{"formula": "GaSc2As", "sg": "Cmcm", "xc": "r²SCAN+rVV10", "density [g/cm³]": 4.83, "energy above competing phases [meV/atom]": 9, "cohesive energy [eV/atom]": 4.77, "states at Fermi level [per eV per atom]": 0.43}
{"formula": "ditantalum boride (Ta2B)", "sg": "P-3m1", "case": "non-spin-polarized", "experimental value": "Ta2B (C16, I4/mcm): density 15.18 g/cm³ (X-ray density)", "xc": "r²SCAN", "density [g/cm³]": 14.24, "cohesive energy [eV/atom]": 7.75, "states at Fermi level [per eV per atom]": 0.726}
{"formula": "zirconium disulfate (Zr(SO4)2)", "sg": "Pnma", "experimental value": "formation enthalpy -2217.1 kJ/mol (298 K)", "xc": "r²SCAN+rVV10", "formation energy [eV/atom]": -2.10}
{"formula": "Al2GaN3", "sg": "Cmc21", "experimental value": "Al2GaN3 (alloy, P63mc): band gap 4.87 eV (film, optical transmittance and reflectance)", "xc": "DD-r²SCANH with spin-orbit coupling", "calculated band gap [eV]": 5.63}
{"formula": "NiLaSb2", "sg": "P4/nmm", "case": "neutral La-site vacancy (V_La), lanthanum chemical potential at its upper limit", "xc": "r²SCAN+rVV10", "formation energy [eV]": 4.53}
{"formula": "Ga2Mn6C", "sg": "P4/mmm", "xc": "r²SCAN", "magnetic moment [μB/atom]": 0.55}
{"formula": "Ta3HfSi2", "sg": "Fmm2", "case": "face: (1 1 0)", "xc": "r²SCAN", "mean surface energy of the equilibrium shape [J/m²]": 2.61, "flatness of the equilibrium shape": 1.06, "elongation of the equilibrium shape": 1.04, "sphericity of the equilibrium shape": 0.96, "formation energy of a 5 nm particle [eV per atom]": -0.308, "share of the equilibrium shape on {110} [%]": 10}
{"formula": "Nd5Bi4Te", "sg": "I4/m", "case": "neutral Te vacancy, Te-rich", "xc": "r²SCAN+rVV10", "formation energy [eV]": 4.61}
{"formula": "half-Heusler BiPdCe", "xc": "r²SCAN+rVV10", "remark": "the magnetic order is undecided", "magnetic moment [μB/atom]": 0.00}
{"formula": "SnZnCu2TeSe3", "sg": "Cm", "xc": "QSGW with the vertex", "least direct gap by QSGW with the vertex [eV]": 0.64}
{"formula": "(11-20) Co3Mn4 surface", "sg": "R-3", "xc": "r²SCAN", "remark": "on (11−20), O next to Mn, H to Co and Mn", "barrier to splitting adsorbed H2O in r2SCAN [eV]": 0.48, "transition-state energy for splitting H2O in r2SCAN [eV]": -0.357}
{"formula": "CuK2Sb", "sg": "Cmcm", "xc": "r²SCAN", "formation energy [eV/atom]": -0.41}
{"formula": "praseodymium stannate (Pr2Sn2O7)", "sg": "Fd-3m", "xc": "r²SCAN", "depth of the self-trapped hole's level [eV]": 1.42, "hole self-trapping energy [eV]": 0.43}
{"formula": "BiTmSr2O6", "sg": "P21/c", "xc": "r²SCAN", "remark": "4f moments left out", "magnetic moment [μB/atom]": 0.00}
{"formula": "Ga3Ni4Si", "sg": "R3", "xc": "r²SCAN", "formation energy [eV/atom]": -0.43}
{"formula": "α-cobalt(II) metavanadate", "xc": "an estimate of the branch point (r²SCAN+rVV10)", "remark": "by a rule for s and p bands", "height of the branch point above the valence-band top [eV]": -0.22}